First-principles data

Calculations on Sb(SO4)Cl (space group Cc) with r²SCAN yield a calculated density of 3.44 g/cm3 and a cohesion energy of 3.90 eV per atom.
Calculations on marcasite-type CoTe2 with r2SCAN+rVV10 yield a mean atomic volume of 22 Å3/atom. Measurements on it find a volume of 21.60 Å³/atom (diffraction).
Calculations on ScOF (space group Pmn21, No. 31) with r²SCAN yield a calculated density of 3.52 g/cm3, a formation energy ΔE_cp relative to the most competing phases of 67 meV atom⁻¹ and a cohesion energy of 6.59 eV per atom.
Calculations on Cd2B2O5 (space group P-1, No. 2) with r²SCAN yield an electron band mass of 0.44 m_e.